Task: estimate the r2SCAN+rVV10 result for the Sc4SeTe5 (100) surface (C2/m, monoclinic) (ScTe2 termination above Sc2TeSe).
Answer: work function 5.0 eV

Task: estimate the r²SCAN result for the Ba2Cu2LaO8Ta (102) surface (P4/mmm, tetragonal) (a half-occupied layer of LaO termination above O).
Answer: work function 4.5 eV

Task: estimate the r²SCAN result for the MnNb3S6 (10-11) surface (P6322, hexagonal) (S termination above Nb, S, S, Nb, S, S, Nb, S and Mn).
Answer: work function 4.6 eV

Q: What does r²SCAN give for the Ag5CaY4 (101) surface (P4/mmm, tetragonal) (YAg termination above YAg and CaAg)?
A: The work function is 3.4 eV.

Q: What does r²SCAN give for the B6Fe2Gd5 (10-11) surface (R-3m, rhombohedral) (Gd termination above 2 B and Fe)?
A: The work function is 2.7 eV.

Q: What does r²SCAN give for the Cu2InO4 (101) surface (I41/a, tetragonal) (O termination above O and 3 Cu)?
A: The work function is 6.5 eV.

Task: estimate the r²SCAN result for the CGeMn3 (111) surface (Pm-3m, cubic) (Mn3Ge termination above C).
Answer: work function 4.3 eV

Task: estimate the r2SCAN+rVV10 result for the Sb16Se3 (0001) surface (R-3m, rhombohedral) (Sb termination above Sb, Sb, Sb and Sb).
Answer: work function 4.2 eV

Q: What does r²SCAN give for the AlC2TiW2 (10-11) surface (P63/mmc, hexagonal) (Al (out of AlC) termination above W, W, C (out of AlC), Ti, C, AlC and W)?
A: The work function is 4.0 eV.

Q: What does r²SCAN give for the (0001) surface of hcp Re (P63/mmc) (ending in Re over Re)?
A: The work function is 5.0 eV.
In the lab, it shows a work function of 5.15 eV ((0001) face).

Task: estimate the r²SCAN result for the Au3LaSi (101) surface (I4mm, tetragonal) (Au termination above La).
Answer: work function 4.2 eV

Task: estimate the r²SCAN result for the Heusler Au2InY (100) surface (Fm-3m, cubic) (a half-occupied layer of Au termination above YIn).
Answer: work function 4.3 eV

Task: estimate the r²SCAN result for the HfMoP (11-20) surface (P-62m, hexagonal) (Mo termination above 2 Hf).
Answer: work function 4.1 eV

Q: What does r²SCAN give for the ScY (101) surface (Pmma, orthorhombic) (Y termination above Y)?
A: The work function is 3.0 eV.

Task: estimate the r²SCAN result for the (100) surface of Ca3Zn (Cmcm) (ending in Ca3Zn over Ca3Zn).
Answer: work function 2.8 eV

Q: What does r²SCAN give for the NiAs-type PtSn (0001) surface (a half-occupied layer of Sn termination above Pt)?
A: The work function is 4.4 eV.

Q: What does r²SCAN give for the (110) facet of keutschite (AgAsCu2S4) (S termination above 2 Cu)?
A: The work function is 5.8 eV.

Q: What does r²SCAN give for the P3SSc4 (110) surface (Cmmm, orthorhombic) (a half-occupied layer of PS termination above 2 Sc)?
A: The work function is 5.0 eV.

Task: estimate the r²SCAN result for the NiPd2Zn3 (103) surface (P4/mmm, tetragonal) (NiPd2Zn3 termination above NiPd2Zn3).
Answer: work function 4.8 eV

Q: What does r²SCAN give for the CCr3Ta3 (110) surface (Fd-3m, cubic) (a half-occupied layer of Cr termination above 2 Ta)?
A: The work function is 4.0 eV.

Task: estimate the r2SCAN+rVV10 result for the AgAs2In3Se2 (101) surface (P-4m2, tetragonal) (In termination above As and Ag).
Answer: work function 4.3 eV

Task: estimate the r²SCAN result for the quadruple perovskite Cu3Fe4O12Sr (211) surface (O termination above CuFe (out of SrCuFe2) and O).
Answer: work function 5.9 eV

Q: What does r²SCAN give for the (10-10) surface of Co2Ga3 (P-3m1) (ending in CoGa over CoGa)?
A: The work function is 4.5 eV.

Task: estimate the r²SCAN result for the FeMn2 (110) surface (C2/c, monoclinic) (Mn termination above Mn and Fe).
Answer: work function 3.7 eV

Task: estimate the r²SCAN result for the AsIrLa (101) surface (I41md, tetragonal) (La termination above Ir).
Answer: work function 2.6 eV

Q: What does r²SCAN give for the (11-22) surface of ScPtSn (P-62c) (ending in half a plane of Pt over ScPt)?
A: The work function is 3.8 eV.

Task: estimate the r²SCAN result for the CaRh2Si2 (001) surface (I4/mmm, tetragonal) (Ca termination above Si).
Answer: work function 2.6 eV

Task: estimate the r²SCAN result for the Al9Mn2 (001) surface (P21/c, monoclinic) (a half-occupied layer of Al termination above Mn).
Answer: work function 4.0 eV

Q: What does r²SCAN give for the Ag2Sc (101) surface (I4/mmm, tetragonal) (a half-occupied layer of Ag termination above Ag)?
A: The work function is 4.0 eV.

Task: estimate the r²SCAN result for the C4Nb5Ti (001) surface (C2/m, monoclinic) (a half-occupied layer of Nb termination above Nb and C).
Answer: work function 3.3 eV

Q: What does r²SCAN give for the AlSi3Sr2Zn4 (001) surface (P-4m2, tetragonal) (Zn termination above AlSi)?
A: The work function is 3.7 eV.

Task: estimate the r²SCAN result for the (010) surface of CaCu5Al7 (Imm2) (ending in half a plane of Al over Al and 4 Cu).
Answer: work function 4.5 eV